| Compound | Symmetry | System | experiment | Functional | Remark | Result |
|---|---|---|---|---|---|---|
| Y3Ni2Zn9 | Immm | (011) surface, no spin | - | r2SCAN | - | surface energy per unit area 1.29 J/m2 |
| BiPd₂Te₃(0001) slab | P3̄m1 | - | - | r2SCAN+rVV10 | - | workfunction 4.53 eV |
| Gd2Ni(SO4)2(TeO3)2 | P-1 | - | - | r2SCAN+U | the magnetic order is undecided | magnetization 0.64 T; energy change from FM to the most stable non-FM ordering 0.0 meV per magnetic atom |
| ZrTa2C2 | C2/c | - | - | r2SCAN | - | shear modulus 120 GPa; elastic modulus (E) 306 GPa |
| Lu₃Y | P6₃/mmc | - | - | r2SCAN | - | shear modulus 34 GPa; elastic modulus (E) 81 GPa |
| Cu4MnS4 | I-42m | - | - | r2SCAN | - | magnetic moment 0.33 μ_B/atom |
| O₁₂Sb₄V | P1 | - | - | r2SCAN+U | - | E_f -1.64 eV atom⁻¹ |
| silicon dicarbodiimide(110) slab | Pn3̄m | - | - | r2SCAN | - | surface energy per unit area 0.99 J/m2 |
| MgAl2SiN4 | Pmn21 | (120) surface | - | r2SCAN | - | surface energy per unit area 2.24 J/m2 |
| ScTc₂W(110) slab | Fm3̄m | - | - | r2SCAN | - | workfunction 4.22 eV |
| BiLi₂S₃ | P1̄ | - | - | r2SCAN | - | shear modulus 11 GPa; elastic modulus (E) 29 GPa |
| CuScSi | Pnma | - | - | the RPA on the volume (on r2SCAN's orbitals) | - | RPA equilibrium volume 15.63 A^3/atom |
| Co2Ni6Cu3 | R-3m | - | - | r2SCAN | the magnetic order is undecided | magnetic moment 0.66 μ_B/atom |
| BiCsLi₂ | Pmmn | - | - | r2SCAN+rVV10 | - | V/N 32.9 A^3/atom |
| AsI₃S₂₄ | R3m | - | - | r2SCAN+rVV10 | - | crystallographic density Dx 2.68 g/cm^3; energy above the convex hull of competing phases 0 meV atom⁻¹; cohesive energy 2.91 eV atom⁻¹ |
| KO₂Sb(010) slab | C2/c | - | - | r2SCAN | - | valence band maximum below the vacuum level 4.02 eV |
| Ag₂O₆TeZr(0001) slab | R3 | - | - | r2SCAN | - | surface energy per unit area 0.32 J/m2 |
| Ba₂CaFO₅Sb | I4mm | - | - | diffusion Monte Carlo on cohesion (with LDA's fixed nodes) | - | DMC cohesive energy 5.22 eV atom⁻¹ |
| β-KSiH3 | Pnma | - | - | r2SCAN | - | average H₂ desorption energy for complete release 0.57 eV per molecule; total mass fraction releasable as H₂ 4.31 % |
| AsBBa₃O₃ | P6₃/mmc | - | volume 22.50 Å³/atom (diffraction) | r2SCAN | - | V/N 23.1 A^3/atom |
| C-type yttrium(III) oxide | - | - | shear modulus 65.5 GPa (cubic, polycrystal, 298 K, resonance), Young's modulus 173 GPa (polycrystal, 293 K) | r2SCAN | - | shear modulus 66.1 GPa; elastic modulus (E) 173 GPa |
| Ni₂O₁₅V₈ | C2/c | transition: Curie | - | r2SCAN | - | energy cost of spin disorder 70 meV per spin; fraction of the local moment magnitude retained in the spin-disordered state 95 %; pressure change on spin disordering 0.2 GPa |
| RuSn(110) slab | P2₁3 | - | - | r2SCAN | - | workfunction 4.78 eV |
| Hg₄Ni | Im3̄m | - | - | PBEsol+DMFT at 600 K with a fixed double counting, paramagnetic | - | Eg (DMFT, paramagnetic) 0.0 eV; m*/m_band (DMFT) 1.14; Sommerfeld parameter γ per f.u. in dynamical mean-field theory (DMFT) 3.6 mJ/(mol K²); maximum DMFT instantaneous local moment √⟨m_z²⟩ 0.93 μB; largest screened local moment along one axis from paramagnetic DMFT 0.00 μB |